{"formula": "beta-trisilicon tetranitride", "case": "P63 before optimization", "xc": "PET-OMAD-S (machine-learned potential)", "volume per atom [A^3/atom]": 10.5, "expt.": "volume 10.40 Å³/atom (295 K, diffraction)"}
{"formula": "ZrWO5", "sg": "Pmm2", "case": "at 5 GPa", "xc": "HSE06@PBE", "calculated min. direct gap [eV]": 2.891}
{"formula": "MgCoAu", "sg": "Amm2", "case": "at 10 GPa", "xc": "EAM (force field)", "remark": "doubtful: it relaxed to a cell whose proportions differ from the given one's by over 8%", "volume per atom [A^3/atom]": 15.2}
{"formula": "MgS", "sg": "P63mc", "case": "-1.2% biaxial strain in the (0001) plane", "xc": "HSE06@PBE", "calculated E_g [eV]": 4.72}